Crystal  Symmetry  System  Method  Remark  Result  measured
CdPbSb2  #115  pressurized to 2 GPa  GGA-PBE  -  V/N 36 Å3/atom  -
ZnPbSe2  #166  -  GGA-PBEsol  -  calculated energy band gap 0.0 eV  -
Sc2GaN3  #71  -  GGA-PBE  -  effective mass of electrons 0.39 m_0  -
Ti2SiO6  #5  ε_[001] = -2%, uniaxial  rigid-ion Morse (force field)  -  V/N 16 Å3/atom  -
Ca2H3AsO6  #189  -  r2SCAN+D3(BJ)-ATM  without LO-TO splitting  ω_max(Γ) 3870 cm-1  -
delta-AuSn  #194  -  GGA-PBE  -  mean density of states in a window of roughly ±0.2 eV centred on EF 0.324 states/eV per atom; average Fermi velocity 11.40 10⁵ m/s  -
GeSb2Te4  #119  pressurized to 2 GPa  LDA  -  V/N 29 Å3/atom  -
BaTiO3  #221  constrained to the PbTiO3 lattice  LDA (VWN)  -  effective mass of electrons 0.54 m_0  unstrained BaTiO3 (phase not stated): electron mass = 10 m_e (smallest effective mass, slightly oxygen-deficient)
Rh2O3(II)-type In2O3  -  [010], [100] shear strain component = +6.75%  revTPSS  -  effective mass of electrons 0.12 m_0  unstrained In2O3 (cubic, Ia-3): electron mass = 0.3 m_e
ordered Sn0.5Si0.5O2  #216  -  GGA-PBEsol  -  longitudinal wave speed cL in a polycrystal 7.322 km s⁻¹; shear sound speed (polycrystalline) 2.951 km s⁻¹; Debye temperature derived from elastic moduli 352.9 K  -
hexagonal InGaO3  #194  -  GGA-PBEsol  -  effective mass of electrons 0.19 m_0  -
MgGeN2  P3m1  -  PBE+D3(BJ)  -  V/N 12 Å3/atom  -
ordered Ge0.2Si0.8C  #156  -  PBE+D3  -  effective mass of electrons 0.34 m_0  -
Sc3NbN4  #221  -  GGA-PBEsol  -  density ρ 5.457 g/cm^3; mean NN distance 2.210 Å; unit-cell edge length a 4.420 Å; ⟨dNN⟩ (Nb site, 6-fold coordination) 2.210 Å  -
In2GaAlN4  P21  +3% shear strain between [100] and [010]  GGA-PBEsol  without LO-TO splitting  ω_max(Γ) 696 cm-1  -
VSnS4  -  two-dimensional (2D) nanosheet, under an in-plane biaxial strain of +2%  GGA-PBEsol  -  work function 6.0 eV  -
Ga5AlP4As2  Cm  -  MACE-MPA-0 (machine-learned potential)  -  Debye temperature derived from elastic moduli 379.1 K  -
YAlO3  #155  ε_[0001] = -3%, uniaxial  GGA-PBEsol  -  frequency of the lowest Γ-point optical mode (negative values denote imaginary frequencies) 115.8 cm-1; relative permittivity εr (electronic contribution, averaged over directions) 4.008; static refractive index n(0) averaged over directions 2.002; extraordinary minus ordinary refractive index -0.096  unstrained YAlO3 (Pnma): size of the birefringence = 0.017 (single crystal, at 589 nm); unstrained YAlO3 (orthorhombic distorted perovskite (Pbnm), Pnma): electronic permittivity = 3.677 (single crystal, along a, 300 K, spectroscopic ellipsometry); unstrained YAlO3 (perovskite): refractive index = 1.94 (emission peak 347 nm)
Co2PtPd  #47  ferromagnetic (110) planes stacked antiferromagnetically  GGA-PBE  -  density ρ 12.97 g/cm^3; mean NN distance 2.643 Å  -
Ag5Cu2Al5  #156  [1-100], [11-20] shear strain component = +1.5%  rev-vdW-DF2  -  calculated energy band gap 0.0 eV  -
Ba3TaTi2O9  #65  ε_[001] = +0.5%, uniaxial  GGA-PBEsol  -  maximum first-shell Ti–neighbour separation r_max 2.041 Å; mean transverse normal strain -0.122 %  -
SrCaSnZrO6  #216  -  GGA-PBEsol  -  calculated energy band gap 3.9 eV  -
B2 CsBr  -  pressurized to 1 GPa  SCAN  -  effective mass of electrons 0.52 m_0  -
Mn6Os7Ga16  #225  -  GGA-PBE  -  maximum spin magnetic moment on a single atom 3.060 μ_B  -